Within r²SCAN+U shifted to the HSE06 gap, Zn₂FeWO₆ [No. 1] is found to have a computed energy difference ΔE (absorption onset minus band gap) of 0.14 eV, a direct absorption onset at α = 10 μm⁻¹ of 3.47 eV, a direct absorption coefficient at 589 nm of 0.43 per μm and a photovoltaic efficiency limit of a 0.5 μm film from direct optical transitions of 17.1 %.
C₁₅H₉Br₃N₂O₂ [No. 1] was studied in r²SCAN+rVV10, where its density of states effective mass for electrons equals 8.9 m0, its N_C (300 K) equals 6.7e+20 per cm³, its energy separation between the two lowest conduction bands equals 0.10 eV, its hole effective mass m_p* equals 7.1 m0, its density of states effective mass of holes equals 8.0 m0 and its 300 K effective density of valence-band states N_V equals 5.7e+20 per cm³.
MnV₂O₆ [No. 162] was studied in r²SCAN+U, where its computed band gap equals 1.03 eV. Experimentally, MnV2O6 (C2/m) has a band gap of 1.31 eV (powder, diffuse reflectance).
Within r2SCAN, ScTi₃Rh₁₂ [No. 123] is found to have an average Bader volume of Sc of 9.2 Å3, an average Bader volume of Ti of 8.9 Å3 and an average Bader volume of Rh of 15.9 Å3.
Within r²SCAN+U, BaCo₃(P₂O₇)₂ [No. 14] is found to have an E(VB) − E(VB−1) in the spin channel of the valence-band maximum of 0.03 eV.
Within r²SCAN+U+rVV10, MnSeO₄·5H₂O [No. 2] is found to have a bulk modulus B_0 of 35 GPa.
V3Ni12Al [P4/mmm] was studied in r2SCAN, where its electric field gradient V_zz at Al equals 0.08 ×10²¹ V/m², its Al-site field-gradient asymmetry parameter equals 0.00, its unsigned quadrupole coupling constant (QCC) of Al equals 0.279 MHz and its highest-frequency Al NQR line equals 0.084 MHz.
Within r²SCAN+rVV10, C16H13ClFN3O2S [P-1] is found to have a first-neighbor distance r(C–H) of 1.08 Å, a first-neighbor distance r(C–N) of 1.29 Å, a first-neighbor distance r(C–F) of 1.35 Å, a shortest C–C distance of 1.38 Å, a first-neighbor distance r(O–S) of 1.43 Å and a first-neighbor distance r(C–Cl) of 1.78 Å.
Within r2SCAN, Ta2Ru5B2P [P4/mbm] is found to have a per-atom electron population of the occupied P(3p) states of 3.3 and an occupied P 3p band center relative to the Fermi level of -5.84 eV.
AlHBr4 [C2/c] was studied in r²SCAN+rVV10, where its effective hole mass along a direction 2° from the a axis equals 1.0 m0, its hole effective mass m_h* at 2° from the (001) normal equals 2.4 m0 and its m_h* along b equals 42 m0.
Within r2SCAN, La₆Cu₆O₁₇ [No. 149] is found to have a magnetization M of 0.00 μ_B/atom.
Within r²SCAN+U, NiSbBO₅ [No. 15] is found to have an electron effective mass in a direction tilted 3 degrees from the a axis of 7.6 m0.
La₃RuIn₃Ge₂ [No. 189] was studied in r2SCAN, where its per-atom electron population of the occupied In(5s) states equals 1.1, its occupied In 5s band center relative to the Fermi level equals -5.75 eV, its per-atom electron population of the occupied In(5p) states equals 1.9, its occupied In 5p band center relative to the Fermi level equals -2.76 eV, its per-atom electron population of the occupied Ge(4s) states equals 1.3 and its occupied Ge 4s band center relative to the Fermi level equals -8.35 eV.
ScZnGa₂ [No. 123] was studied in r2SCAN, where its cell volume per atom equals 16.5 Å³ per atom.
Y2Ag3SnTe6 [C2/m] was studied in r²SCAN+rVV10, where its Ag 4d PDOS at E_F (states/eV/Ag atom) equals 0.061, its Y 4d PDOS at E_F (states/eV/Y atom) equals 0.085, its Sn 5s PDOS at E_F (states/eV/Sn atom) equals 0.27, its Sn 5p PDOS at E_F (states/eV/Sn atom) equals 0.066, its Te 5s PDOS at E_F (states/eV/Te atom) equals 0.007 and its Te 5p PDOS at E_F (states/eV/Te atom) equals 0.24.
Within HSE06, CdRuO4 [P2/c] is found to have a computed band gap of 1.20 eV.